| crystal | space group | case | method | remark | result | experimental value |
|---|---|---|---|---|---|---|
| SrSn2Se4 | Fdd2, no. 43 | - | PBE+D3 | it relaxed far from the starting structure | unit cell dimension a 20.918 Å; unit-cell edge length b 20.994 Å; c 14.866 Å | a = 21.892, b = 21.893, c = 13.547 Å (293 K, diffraction, on the paper's own axes) |
| BaDy2CuO5 | Pnma, no. 62 | - | r²SCAN+rVV10 | - | unit cell dimension a 12.107 Å; unit-cell edge length b 5.637 Å; c 7.097 Å | a = 12.248, b = 5.66, c = 7.173 Å (diffraction, on the paper's own axes) |
| α-Al2O3 | R-3c | on the r2SCAN structure | PBE0 | - | computed Eg^dir 8.85 eV | band gap 8.7 eV (α, single crystal) |
| Cr23C6 | Fm-3m, no. 225 | - | PET-OMat (a learned potential that was trained on PBE), at its own relaxed structure and not DFT's | - | average volume per atom 10.1 Å³/atom | volume 10.41 Å³/atom (diffraction) |